We ran DFT-PBE on cubic Mo2AgTe4 [Fd-3m, cubic] and found that its magnetization M is 0.66 Bohr magnetons per atom. When CoTi [Pm-3m] is calculated with LAK (remark: doubtful), the magnetization M is 0.45 Bohr magnetons per atom. When cubic SrBaDySbO6 [F-43m, cubic] is calculated with DFT-r2SCAN, the magnetization M is 0.50 Bohr magnetons per atom. When cubic MnCo3 [Pm-3m, cubic] is calculated with DFT (LDA), the magnetization M is 0.00 Bohr magnetons per atom. Experimentally, Co0.75Mn0.25 (alloy, Fm-3m) has a saturation moment per atom of 0.5 μB (magnetisation). When orthorhombic Fe2CoPt3Ni2 [Pmm2, orthorhombic] (sheared by +6.75% between the [001] and [010] axes) is calculated with DFT-PBE, the magnetization M is 1.30 Bohr magnetons per atom. When rhombohedral MnS2 [R-3m, rhombohedral] is calculated with DFT-r2SCAN, the magnetization M is 1.00 Bohr magnetons per atom. We ran DFT-PBE on BaSrRu2O6 [Pmma] (Pmma order with 33% unlike pairs) and found that its magnetization M is 0.34 Bohr magnetons per atom. When antiperovskite Fe3RhN ((001) biaxial strain, ε∥ = +1%, ε⊥ = 0) is calculated with LDA (VWN), the magnetization M is 1.67 Bohr magnetons per atom. Measurements on unstrained Fe3RhN (Pm-3m) find a saturation moment per atom of 1.66 μB (powder, saturation magnetisation).